compound & space group & case & theory & remark & result & lab value \\
\hline
Ag$_{2}$KPS$_{4}$ & I-42m & - & PBEsol & - & lattice constant a 6.504 Å; lattice constant c 8.278 Å & a = 6.647, c = 8.169 Å (diffraction) \\
CuCoBC & Amm2 & Al$_{\mathrm{Co}}$ defect, 1 of 8 replaced & PBEsol & - & density of states within about 0.4 eV of the Fermi level 0.482 states/eV per atom; spin polarisation near the Fermi level -7.71 %; net spin moment of the cell 1.117 μB; largest spin moment on one atom 0.406 μB & - \\
Ta$_{2}$ScLaO$_{8}$ & C222 & - & SevenNet-l3i5 (machine-learned potential) & - & volume 15.2 Å³ per atom & - \\
TiHf$_{2}$S$_{6}$ & C2/m & - & PBE+D3(BJ) & - & formation energy -1.59 eV per atom & - \\
ZnMgCl$_{4}$ & - & 2D sheet & HSE03 & - & ionization potential 8.71 eV & - \\
SnZnI$_{6}$ & - & 2D sheet & PBE & - & electron affinity 5.15 eV & - \\
pyrite-type PdAs$_{2}$ & - & S$_{\mathrm{As}}$ defect, S doping level: 12.5% & PBE & - & density of states within about 0.4 eV of the Fermi level 0.326 states/eV per atom & - \\
Sn$_{2}$ZnNi & P-3m1 & - & PBEsol & without LO-TO splitting & highest zone-center phonon frequency 236 cm⁻¹ & - \\
CoVSi (010) surface & Pnma & slab thickness = 5.3 Å & r2SCAN & - & work function 4.74 eV & - \\
WGeSi & I4mm & neutral Va$_{\mathrm{Ge}}$ defect, 27-atom cell, chemical potentials of the pure elements & vdW-DF2 & doubtful: it includes the strain energy of another functional's geometry & formation energy 0.03 eV & - \\
Al$_{2}$GaInSb$_{4}$ & Pm & neutral Va$_{\mathrm{In}}$ defect, 32-atom cell, chemical potentials of the pure elements & PBE & doubtful: it includes the strain energy of another functional's geometry & formation energy 1.51 eV & - \\
Mg$_{2}$SrN$_{2}$ (11-20) surface & P-3m1 & slab thickness = 5.5 Å & rSCAN & - & electron affinity 3.05 eV & - \\
marcasite FeTe$_{2}$ (010) surface & Pnnm & slab thickness = 12.3 Å & r2SCAN & doubtful: it includes the strain energy of another functional's geometry & surface energy 0.95 J/m² & - \\
Ge$_{3}$Si$_{3}$N$_{8}$ & C2 & B$_{\mathrm{Si}}$ defect (site 2 of 2), 1 of 6 replaced & r²SCAN+D3(BJ) & - & net spin moment of the cell 1 μB; largest spin moment on one atom 0.119 μB & - \\
Al$_{3}$Ga$_{4}$ScN$_{8}$ & Pm & neutral Va$_{\mathrm{Ga}}$ defect (site 1 of 4), 32-site supercell & r2SCAN & doubtful: the cell, or its vacuum, may be too small for this result & mean outward shift of the defect site's first shell of neighbours 0.400 Å; largest shift of a host atom 0.799 Å & - \\
AlN (10-10) surface & - & slab thickness = 16.2 Å & PBEsol & - & electron affinity 2.93 eV & AlN (wurtzite, P63mc): electron affinity = 1.9 eV (298 K) \\